Calculated properties

crystal  space group  system  method  volume per atom [A^3/atom]  experiment
alpha-VIr  Cmmm  under uniaxial strain of -2.4% in the [010] direction  HSE  13.3  unstrained VIr (Cmmm): volume 13.67 Å³/atom (diffraction)